rhombohedral perovskite GaLaO3 ((0001) biaxial strain, ε = -1.2%) was studied in DFT (r2SCAN), where its cell volume per atom equals 11.6 Å3/atom. In experiments on unstrained GaLaO3 (R-3c), the volume is 11.91 Å³/atom (diffraction).